compound, space group, system, theory, remark, calculated minimum direct band gap [eV], measured
Al4PAs3, Pmm2, -0.8% biaxial strain in the (001) plane, DFT-r2SCAN, -, 1.775, -
rutile MgF₂, P4₂/mnm, +1% biaxial strain in the (001) plane, GW (G0W0@PBE), -, 11.06, unstrained MgF2 (P42/mnm): band gap 12.2 eV
MgCd2O3, P-3m1, +2% biaxial strain in the (0001) plane, HSE06@PBE, -, 1.827, -
AlBN₂, R3m, -, DFT (LDA), -, 3.954, -
Na3V6N11, P4bm, -3% uniaxial strain along [100], PBE0, -, 2.836, -
Sc₃BiO₆, R3, "+1.5% uniaxial strain along [0001], other dimensions held", DFT-HSE06, -, 4.260, -
ordered Mg₀.₅Zn₀.₅O, R3̄m, +1% biaxial strain in the (0001) plane, HSE06@PBE, -, 4.409, "Mg0.5Zn0.5O (alloy, P63mc): band gap 4.5 eV (film)"
ordered BaZr₀.₅Ti₀.₅O₃, P4/mmm, -, DFT-r2SCAN, -, 2.717, -
hexagonal ZnSe, -, "+3% biaxial strain in the (0001) plane, other dimensions held", DFT-PBE, -, 0.967, "unstrained ZnSe (wurtzite, P63mc): band gap 2.8 eV"
ReO3-type AlF₃, -, -1% biaxial strain in the (001) plane, GW (G0W0@PBE), -, 13.48, unstrained AlF3 (R-3c): band gap 11.0 eV (approximate value)
InGaSSe, -, "sheet, +4.8% uniaxial strain in its plane, at right angles to a shortest lattice vector, other dimensions held", PBEsol+D3(BJ), -, 1.198, -
YSc₂InN₄, I4̄m2, on the lattice of YSc2GaN4, DFT-PBE, -, 0.662, -
beta-Si3N4, P63/m, -, mBJ, -, 5.897, "Si3N4 (cubic spinel, Fd-3m): band gap 4.8 eV (powder, soft X-ray absorption and emission spectroscopy)"
Sr₂TiSnO₆, Pmm2, -, DFT-PBEsol, doubtful, 2.878, -
BaPbAsBr, Pmm2, -, GW (G0W0@PBE), -, 1.883, -
BAs, -, nanosheet, HSE06@PBE, -, 1.197, -
cubic perovskite CaHfO₃, -, -, HSE06@PBE, -, 5.761, -
ordered PbZr₀.₅Ti₀.₅O₃, Pmm2, -1.5% biaxial strain in the (001) plane, DFT-PBEsol, -, 2.308, -
ordered PbHf₀.₅Ti₀.₅O₃, R3m, -, r2SCAN0, -, 5.321, -
K₄TiCO₆, C2, -, B3LYP, -, 5.670, -
InAlO₃, P6₃/mmc, -0.75% biaxial strain in the (0001) plane, HSE06@PBE, -, 4.429, -
Cd₃F₂Br₂Cl₂, Fmmm, -, HSE06@PBE, -, 3.547, -
MgSn₅O₆, Pm, -, r2SCAN+D3(BJ), -, 1.402, -
ordered Hf₀.₅Zr₀.₅O₂, P4̄m2, "+2% biaxial strain in the (001) plane, other dimensions held", HSE06@PBE, -, 6.064, -
CdI2-type HfSe₂, -, -1.5% biaxial strain in the (0001) plane, r2SCAN0, -, 2.907, "unstrained HfSe2 (1T, P-3m1): smallest direct gap 2.02 eV (reflectivity)"
CuI, P4/nmm, -, LDA (VWN), -, 1.308, CuI (F-43m): band gap 2.95 eV (298 K)
Ca₂ZnO₂Cl₂, I4/mmm, -, DFT-PBEsol, -, 3.066, -
HfSiN₂O, Cc, -, HSE06+D3(BJ)-ATM, -, 5.015, -
ordered Cd₀.₇₅Zn₀.₂₅S, P4̄3m, at 6 GPa, DFT-r2SCAN, -, 1.927, -
Ba₂SrSi₆N₂O₁₂, P3, at 3 GPa, HSE06@PBE, -, 6.744, -
W3MoS8, Pmm2, +1.6% biaxial strain in the (010) plane, HSE06@PBE, -, 2.024, "Mo0.25W0.75S2 (alloy, P63/mmc): optical gap 1.9 eV (1 layer, reflectance contrast at room temperature)"
ordered Ga₁.₅Al₀.₅Se₃, R3, -, DFT-r2SCAN, doubtful: the gap is so narrow that the bands may be crossed or inverted, 0.188, -